Computed values

At the CAM-B3LYP+SOC level, chalcopyrite LiInSe2 shows a calculated E_gap of 4.94 eV. As measured, LiInSe2 (Pna21) has a band gap of 2.83 eV (298 K).

At the GGA-PBEsol level, Ru3P2 [P-3m1] shows a calculated E_gap of 0.00 eV.

According to HSE06 hybrid DFT, orthorhombic HfPbGe2O8 [Pmmm, no. 47] has a calculated E_gap of 2.14 eV.

At the HISS level, tetragonal La2InTe [P4/mmm, no. 123] shows a calculated E_gap of 0.00 eV.

At the HISS level, tetragonal Ti2Cd [I4/mmm, no. 139] shows a calculated E_gap of 0.00 eV.

According to GW (G0W0@PBE), Ti2Pt2InSb [I-42d] has a calculated E_gap of 1.02 eV.

According to HSE06 hybrid DFT, rhombohedral NiMoO3 [R-3, no. 148] (remark: doubtful: the run may have ended in a false, metastable or unconverged electronic or spin state) has a calculated E_gap of 0.00 eV.

At the HSE06+D3(BJ) level, monoclinic AgAuBr4 [C2/c, no. 15] shows a calculated E_gap of 1.29 eV.

According to r2SCAN meta-GGA, corundum-type In2S3 (-3% equibiaxial strain in (11-20)) has a calculated E_gap of 1.18 eV. In the lab, unstrained In2S3 (I41/amd) shows a band gap of 2.12 eV (powder, optical characterisation).

According to HSE06 hybrid DFT, monoclinic Cu4SnGeS6 [Cm, no. 8] (+3% biaxial strain parallel to (100), zero out-of-plane strain) has a calculated E_gap of 0.60 eV.

At the HSE06 hybrid DFT level, InAl3AsP3 [R3m] shows a calculated E_gap of 1.89 eV.

According to HSE06 hybrid DFT, Zn2AsBr [P-4m2] (on the lattice of Zn2PBr) has a calculated E_gap of 2.03 eV.